Calculations on NiSb2 (space group Pnnm) (-0.8% biaxial strain in the (010) plane) with GGA-PBEsol yield a volume of 20.4 Å³/atom. In experiments on unstrained NiSb2 (Pnnm), the volume is 19.00 Å³/atom (diffraction). With PET-OMAD-S (machine-learned potential), we obtain for Li₂ZnSnS₄ (space group I-42m, tetragonal) (uniaxial strain ε = -1.5% along [100]) a volume of 20.7 Å³/atom. With GGA-PBEsol, we obtain for PtCu₄Al₂ (space group R3m, rhombohedral) (uniaxial strain ε = +0.8% along [0001]) a mean transverse strain of -0.218 %. Calculations on Ca₄PSbO (space group I4mm, tetragonal) ((001) in-plane biaxial strain of +1.6%, no out-of-plane cell relaxation) with PBE+D3(BJ) yield a mean electron effective mass of 0.24 m_e. With GGA-PBEsol, we obtain for L10 iron platinum ((001) in-plane biaxial strain of +1.5%, no out-of-plane cell relaxation) (remark: without LO-TO splitting) a highest zone-center phonon frequency of 225 cm-1. Calculations on BiVSe4 (space group Cmcm) with DFT-LDA yield a formation energy of -0.23 eV/atom. Calculations on Zr₂TiNiSi₄ (space group Pm, monoclinic) with r²SCAN yield a formation energy of -0.63 eV/atom. Calculations on Zn₂SeS (space group P3m1, trigonal) (P3m1-ordered, unlike-pair fraction 12%) with GGA-PBEsol yield a volume of 20.8 Å³/atom. Calculations on CaMg₂Sb₂ (space group P-3m1, trigonal) (uniaxial strain ε = +1% along [11-20]) with GGA-PBE yield a volume of 29.0 Å³/atom. As measured, unstrained CaMg2Sb2 (P-3m1) has a volume of 28.51 Å³/atom (diffraction). With GGA-PBEsol, we obtain for Sn2PbSi (space group Pmm2) (+2.25% uniaxial strain along [010]) a lattice constant a of 4.433 Å, a lattice constant b of 4.612 Å, a lattice constant c of 6.350 Å, a density of 6.047 g/cm³, a mean distance to the nearest neighbour of 2.711 Å and a shortest distance from Pb to its first shell of neighbours of 2.723 Å. Calculations on luzonite-type Ga₃AlAs₄ with mBJ yield a hole mass (harmonic mean over directions) of 0.211 m_e. Calculations on Zr₃GeO₈ (space group I-42m, tetragonal) (under biaxial strain of -1.6% in the (001) plane) with GGA-PBE yield an energy relative to the unstrained cell of 9.108 meV/atom and a mean in-plane stress, positive in tension of -7.944 GPa. With HSE, we obtain for 2H-gallium monoarsenide a computed smallest direct gap of 1.379 eV. Experiment gives GaAs (zincblende, F-43m) a band gap of 1.4 eV. With GW (G0W0 from PBE), we obtain for InBN2 (space group P3m1) (at 4 GPa) a computed band gap of 1.62 eV. With r²SCAN, we obtain for Sr₂ZrTiO₆ (space group P4/mbm, tetragonal) (remark: doubtful: it includes the strain energy of another functional's geometry) a formation energy of -3.54 eV/atom. With GGA-PBE, we obtain for AlCu (space group Cmmm, orthorhombic) a volume of 14.0 Å³/atom. In experiments on AlCu (C2/m), the volume is 14.03 Å³/atom (diffraction). With PET-OMat-S (machine-learned potential), we obtain for SnGe (space group P63mc) a shear modulus (Hill average) of 26.82 GPa, a Young's modulus (Hill average) of 67.04 GPa and an energy relative to the C2/m structure of -102.8 meV/atom. With optB88-vdW, we obtain for InAlN₂ (space group R-3m, rhombohedral) a computed band gap of 1.54 eV. Measurements on Al0.5In0.5N (alloy, wurtzite, P63mc) find an optical gap of 2.56 eV (film, sputtered on sapphire, degenerate n-type 10^20-10^21 cm-3, Burstein-Moss shifted). Calculations on MgCdSSe (space group P3m1, trigonal) with GGA-PBEsol yield a hole mass (harmonic mean over directions) of 0.482 m_e. With HSE06@PBE, we obtain for vacancy-ordered double perovskite cesium hexachlorostannate(IV) a computed smallest direct gap of 3.963 eV. When Cs2SnCl6 (Fm-3m) is measured, the optical gap is 4.66 eV (diffuse reflectance). Calculations on RbKAs2F12 (space group P-1) with AM05 (remark: doubtful: it includes the strain energy of another functional's geometry) yield a formation energy of -2.46 eV/atom. With r²SCAN, we obtain for 4H-SiC (space group P63mc) a computed smallest direct gap of 3.813 eV. Measurements on SiC (cubic, F-43m) find a smallest direct gap of 6.0 eV (300 K). Calculations on LiAgF2 (space group Cm) (-2.4% uniaxial strain along [100], other dimensions held) with GGA-PBEsol yield a mean distance to the nearest neighbour of 2.030 Å, a shortest distance from F to its first shell of neighbours of 1.885 Å and a longest distance from F to its first shell of neighbours of 2.042 Å. Calculations on BaSn₂PAs (space group P4mm, tetragonal) with GGA-PBEsol yield a density of states within about 0.2 eV of the Fermi level of 0.504 states/eV per atom. With EAM (force field), we obtain for FeNi₇ (space group Fm-3m, cubic) (remark: without LO-TO splitting) a highest zone-center phonon frequency of 319 cm-1. Calculations on an isolated sheet of MoZrSe₂Te₂ with GGA-PBE yield a mean distance to the nearest neighbour of 2.669 Å, a height between the outermost atoms of 3.566 Å, a lattice constant a of 3.647 Å, a lattice constant b of 6.271 Å and a mean distance from the Mo site to its 6 nearest neighbours of 2.695 Å. Calculations on Mn₂HgSeTe₂ (space group P3m1, trigonal) with SevenNet-0 (machine-learned potential) (remark: not the ground state; without LO-TO splitting) yield a highest zone-center phonon frequency of 186 cm-1. Calculations on CaZr₄O₈ (space group R-3m, rhombohedral) with SevenNet-0 (machine-learned potential) yield a lowest optical phonon at the zone centre (negative if imaginary) of 37.31 cm⁻¹. Calculations on Cd₈SSeTe₆ (space group Pmm2, orthorhombic) with PBE+D4 yield a hole mass (harmonic mean over directions) of 0.217 m_e. With GGA-PBE, we obtain for TlGaPAs (space group R3m, rhombohedral) (remark: without LO-TO splitting) a highest zone-center phonon frequency of 320 cm-1. With GGA-PBEsol, we obtain for Nb₅C₂N₃ (space group R-3m, rhombohedral) (under biaxial strain of +1.2% in the (0001) plane) a density of states within about 0.2 eV of the Fermi level of 0.438 states/eV per atom, an energy relative to the unstrained cell of 4.471 meV/atom and a mean in-plane stress, positive in tension of 5.743 GPa. Calculations on LaFe10Ga3C (space group Fmm2) with GGA-PBE yield a volume of 13.4 Å³/atom.